Formula  Space group  System  Functional  Remark  Result  measured
NaCsSeO4  I-4  -  HSE  -  E_form -1.4 eV atom⁻¹  -
Sr3ZnO4  Cmmm  -  rMGGAC  -  m_e* 0.35 mₑ  -
ordered Sn0.25Si0.75  P-4m2  -  r²SCAN  -  average volume per atom 23 Å^3/atom  -
C38-type MnAlGe  -  -1% equibiaxial strain in (110)  HSE12  doubtful  average volume per atom 17 Å^3/atom  unstrained MnAlGe (P4/nmm): volume = 15.15 Å³/atom (diffraction)
N2S3O  Cc  2 GPa  r2SCAN+D3(BJ)  without LO-TO splitting  highest phonon wavenumber at q = 0 (without LO–TO splitting) 1092 cm-1  -
Zr2SnS2Se4  P3m1  at the lattice parameters of Zr2TiS2Se4  r2SCAN+D3(BJ)  -  lowest optical-branch frequency at the BZ center (negative for an imaginary mode) 25.36 cm-1  -
ordered ZnSe0.4Te0.6  I-4m2  -  PBEsol+D3(BJ)  -  directionally averaged hole effective mass (harmonic mean) 0.206 mₑ  -
AuInSn intermetallic  P63mc  -  PET-OMAD-S (machine-learned potential)  -  average volume per atom 24 Å^3/atom  -